First-principles data

ScGa$_3$O$_6$ [R3]; MACE-MPA-0+D3(BJ) (machine-learned potential); frequency of the lowest Γ-point optical mode (negative values denote imaginary frequencies): 154.4 1/cm
D03 Mn$_3$Ga [Fm$\bar{3}$m], lattice fixed to that of Ru$_3$Ga; r²SCAN; magnetic moment per atom: 2.59 μB/atom [measured: Mn3Ga (cubic D0_3, Fm-3m): saturation moment per atom 0.133 μB (film, 300 K, on V-buffered MgO, possible atomic disorder)]
SiO$_2$ [C2/c], -2.25% biaxial strain parallel to (001), zero out-of-plane strain; PBE+D3; calculated VBM–CBM gap: 5.93 eV [measured: unstrained SiO2 (quartz, P3121): band gap 9.0 eV (approximate)]
2H delafossite CuAlO$_2$, P = 10 GPa; GGA-PBEsol; frequency of the lowest Γ-point optical mode (negative values denote imaginary frequencies): 66.46 1/cm; ε$_∞$ (isotropic average): 5.791 [measured: CuAlO2 (R-3m) at ambient pressure: electronic permittivity 3.6 (single crystal, along c, refractive index from interference fringes)]
CsCdI2Br [Pmmm], +2.4% uniaxial strain along [010]; GGA-PBEsol; lattice parameter a: 4.317 Å; cell parameter along the b axis: 5.592 Å; cell length c: 7.893 Å; calculated density: 5.047 g/cm³; average nearest-neighbor distance: 3.096 Å; d$_{min}$(Cs–first shell): 3.946 Å
NiAuSn$_8$ [C222]; LAK; near-Fermi-level density of states (DOS, window half-width ≈ 0.2 eV): 0.320 states/eV per atom
NaIF$_2$ [R$\bar{3}$m]; SevenNet-0 (machine-learned potential); volume: 22.6 Å^3/atom
Li$_2$CoNiO$_4$ [I$\bar{4}$m2]; r²SCAN; near-Fermi-level density of states (DOS, window half-width ≈ 0.4 eV): 0.275 states/eV per atom; spin polarization P close to the Fermi level: 0.53 %
AlB2-type MgB2 [P6/mmm], +4.5% uniaxial strain along [1-100]; PET-OMAD-S (machine-learned potential); volume: 9.8 Å^3/atom [measured: unstrained MgB2 (P6/mmm): volume 9.68 Å³/atom (diffraction)]
NbZr$_2$TiSi$_4$ [Pm]; GGA-PBE; near-Fermi-level density of states (DOS, window half-width ≈ 0.2 eV): 0.452 states/eV per atom
ZnGa$_2$O$_4$ spinel; GGA-PBE; volume: 10.8 Å^3/atom
RbH$_8$GaN$_4$ [P4/n]; GGA-PBEsol (remark: doubtful); m$_h$* (harmonic average over directions): 3.008 mₑ
HfTiCu$_2$Ge$_2$ [Cmcm]; GGA-PBE; volume: 15.7 Å^3/atom
ScPO$_4$ [I$\bar{4}$]; GGA-PBEsol; volume: 21.7 Å^3/atom [measured: ScPO4 (I41/amd): volume 10.43 Å³/atom (diffraction)]
Hg$_3$S$_2$Te [P3m1]; PET-OMat-S (machine-learned potential); c$_{44}$: 9.91 GPa; ν$_{VRH}$: 0.362; aggregate compressional wave velocity V$_P$: 2.807 km/s; isotropic aggregate V$_S$: 1.305 km/s; Debye temperature (elastic): 140.5 K
LaMn$_2$NiIn$_6$ [Pmmn]; GGA-PBE; enthalpy of formation: -0.14 eV per atom
cubic Ag$_2$O; GGA-PBEsol; volume: 17.4 Å^3/atom [measured: volume 17.50 Å³/atom (diffraction)]
Na$_2$AgAl$_3$O$_6$ [C2/c]; MACE-MPA-0 (machine-learned potential); enthalpy of formation: -2.40 eV per atom
Ge2SbAsTe5 [P3m1], +1.5% biaxial strain in the (0001) plane, other dimensions held; rev-vdW-DF2 (remark: doubtful: the gap is so narrow that the bands may be inverted); conduction-band effective mass: 0.09 mₑ
YBiCr$_2$O$_6$ [R3], (0001) in-plane biaxial strain of +1.2%; BLYP; magnetic moment per atom: 0.60 μB/atom
RuMn$_3$S$_8$ [R$\bar{3}$]; GGA-PBE; enthalpy of formation: -0.52 eV per atom
CaSrTi$_2$O$_6$ [Amm2], (001) in-plane biaxial strain of -1%; DFT-LDA; m$_h$* (harmonic average over directions): 1.166 mₑ; energy difference ΔE with respect to the unstrained lattice: 2.794 meV per atom; mean biaxial stress (tension positive): -4.030 GPa
SnZnS$_2$, 2D slab, lattice fixed to that of SnZnSe$_2$; GGA-PBEsol (remark: doubtful); E$_{vac}$ − E$_{VBM}$: 6.05 eV
TiSnS$_4$, 2D slab, lattice fixed to that of ZrSnS$_4$; HSE; calculated VBM–CBM gap: 1.01 eV
In$_2$HfNbSi$_2$ [P$\bar{3}$m1]; DFT-LDA; near-Fermi-level density of states (DOS, window half-width ≈ 0.2 eV): 0.421 states/eV per atom
Ni$_4$ZnAl$_3$ [P4/mmm]; PET-OMat-S (machine-learned potential); c$_{44}$: 113.9 GPa
ordered W$_{0.5}$Mo$_{1.5}$N [P$\bar{4}$m2], P$\bar{4}$m2-type order, 50% pairs of dissimilar atoms; GGA-PBE; calculated VBM–CBM gap: 0.00 eV
In$_2$GaP$_2$Sb [P3m1]; PBE+D3(BJ); volume: 27.1 Å^3/atom
MoB-type WB, -3% strain along the [110] axis, no transverse cell relaxation; r²SCAN (remark: doubtful: the average over energy may be far from the value at the Fermi level itself, and can even change the other way); near-Fermi-level density of states (DOS, window half-width ≈ 0.2 eV): 0.276 states/eV per atom
ordered Mg$_{0.6}$Cd$_{0.4}$O [Immm]; GGA-PBEsol; lattice parameter a: 3.088 Å; cell parameter along the b axis: 4.437 Å; cell length c: 15.86 Å; calculated density: 5.772 g/cm³; average nearest-neighbor distance: 2.139 Å; d$_{min}$(Cd–first shell): 2.226 Å
CaF2-type CoSi$_2$, -1.2% [111] uniaxial strain; GGA-PBEsol; near-Fermi-level density of states (DOS, window half-width ≈ 0.2 eV): 0.336 states/eV per atom; mean carrier speed at the Fermi energy: 7.569 10⁵ m/s; energy difference ΔE with respect to the unstrained lattice: 1.524 meV per atom; σ (uniaxial, tension positive): -3.178 GPa
LiRhIn$_2$ [Fm$\bar{3}$m]; r²SCAN; c$_{44}$: 70.94 GPa; ν$_{VRH}$: 0.321; aggregate compressional wave velocity V$_P$: 4.354 km/s; isotropic aggregate V$_S$: 2.236 km/s; Debye temperature (elastic): 290.7 K